DFT-PBE run on monoclinic H4MnO2BrCl [Cm, no. 8], +1% uniaxial strain along [010] (remark: doubtful) finished: harmonic average of the effective mass of holes over crystal directions = 2.055 m_e
DFT-PBE run on monoclinic CuSbS2 [C2/m, no. 12] finished: mean atomic volume = 19 Å³ per atom [lab value: CuSbS2 (Pnma): volume 20.69 Å³/atom (diffraction)]